DFT results

## CuCoTi4 (P4/mmm)
r2SCAN results
DOS near EF (about ±0.2 eV): 0.596 states/eV per atom
spin polarization near the Fermi level: 3.01 %
highest spin moment of any atom: 1.169 μ_B

## InCr6P (Pm-3), in the Cr6AlP lattice
HSEsol results
Poisson's ratio (Hill): 0.307
longitudinal wave velocity of the polycrystalline aggregate: 7.678 km s⁻¹
S-wave velocity of the polycrystalline material: 4.051 km s⁻¹
Debye characteristic temperature from elastic data: 609.3 K

## Ni6PdIr2Ru3 (Pmm2), in the Fe3Ir2PdNi6 lattice
HSEsol results
DOS near EF (about ±0.4 eV): 0.883 states/eV per atom

## Mn3CoNi4 (P4/mmm)
SCAN results
remark: doubtful: it includes the strain energy of another functional's geometry
E_form: 0.03 eV per atom

## TiHf2S5Se (P3m1), in the Hf2SnS5Se lattice
N12-SX results
calculated Eg^dir: 0.899 eV
median optical transition energy E_med: 4.247 eV

## CeSi2 (I41/amd)
PET-OMat-S (machine-learned potential) results
V/N: 19.7 Å³/atom

## holmium digallide (Fd-3m), in the HoAl2 lattice
WC results
net magnetic moment μ: 1.18 μB per atom

## TaPt6Ga (Cmmm)
PBEsol results
V/N: 15.1 Å³/atom

## Bi3Sb2Se (Immm)
SG4 results
DOS near EF (about ±0.2 eV): 0.452 states/eV per atom

## CdCa (Fd-3m)
TPSS results
remark: doubtful: it includes the strain energy of another functional's geometry
E_form: -0.21 eV per atom

## InPd6V (P4/mmm)
HSE06 results
DOS near EF (about ±0.2 eV): 0.406 states/eV per atom
spin polarization near the Fermi level: 2.48 %
highest spin moment of any atom: 1.990 μ_B

## Ga4PAsSb2 (Amm2)
r2SCAN results
orientationally averaged effective hole mass (harmonic average): 0.082 m_0
median optical transition energy E_med: 3.764 eV

## PtCo3Ag3Cu (P-4m2)
LAK results
net magnetic moment μ: 0.75 μB per atom

## CdAg3 (Pm-3m), in the Ag3In lattice
PET-OMAD-S (machine-learned potential) results
longitudinal wave velocity of the polycrystalline aggregate: 3.545 km s⁻¹
S-wave velocity of the polycrystalline material: 1.749 km s⁻¹
Debye characteristic temperature from elastic data: 224.1 K

## Sn4Si3Ge (P3m1), (0001) biaxial strain, ε = -1.5%
PET-OMAD-S (machine-learned potential) results
E_strained − E_unstrained: 4.659 meV atom⁻¹
average in-plane stress (tensile positive): -1.869 GPa

## cesium cyanide (Pmmn)
HSE06 results
E_form: -0.30 eV per atom
experimental value: CsCN (Pm-3m): formation enthalpy -27 kcal/mol (298 K)

## Mn3FeB3C (Pm)
PBEsol results
shortest B nearest-neighbour distance: 1.720 Å
maximum first-shell bond length around boron: 1.767 Å

## Hf2CAs (P63/mmc), (0001) biaxial strain, ε = +2%
v2-sregTM results
DOS near EF (about ±0.2 eV): 0.427 states/eV per atom

## PbV3 (Cmcm)
r2SCAN results
K0: 128 GPa

## NiSrTeO6 (P312)
PBEsol results
V/N: 13.2 Å³/atom

## BeCd6Te7 (R3)
r2SCAN results
E_form: -0.54 eV per atom

## V2WS4Se2 (P-6m2)
r²SCAN+D3(BJ) results
V/N: 19.0 Å³/atom

## Sc2TlRbTe4 (P-6m2)
GAM results
E_form: -0.75 eV per atom

## zirconium silicate (Pmmm), in the GeSiO4 lattice
PBEsol results
calculated energy band gap: 1.45 eV
experimental value: unstrained ZrSiO4 (I41/amd): band gap 7.1 eV (estimate from synchrotron-excited luminescence spectra)